First-principles data

1. Pt2GeSi (Pmn21, No. 31), -1% isotropic strain within the (010) plane: PW91 DOS at E_F 0.229 states/eV per atom
2. TiSSe (P-3m1, No. 164): PBE+D3(BJ) density of electronic states g(E) within roughly 0.2 eV on either side of the Fermi level 0.276 states/eV per atom
3. Co2PdMn (P21/m, No. 11): optB88-vdW computed E_gap 0.00 eV
4. wurtzite GaN (P63mc), -0.5% uniaxial strain along [11-20]: Stillinger-Weber (force field) cell volume per atom 11.5 Å³ per atom [measured: unstrained GaN (P63mc): volume 11.52 Å³/atom (diffraction)]
5. Li6MgCl8 (Fm-3m, No. 225): PBE conduction-band effective mass 0.43 m0
6. La4TeS3O4 (Cm, No. 8), +1% isotropic strain within the (100) plane: PBE maximum distance from S to its first-shell neighbors 2.448 Å, strain component in the direction normal to (100) -0.711 %
7. Ti2VS2Se4 (P3m1, No. 156), +1.5% uniaxial deformation along [1-100]: PBE+D3(BJ) magnetization M 0.11 μB per atom
8. Hf2MoWSi8 (C222): PBE density of electronic states g(E) within roughly 0.4 eV on either side of the Fermi level 0.298 states/eV per atom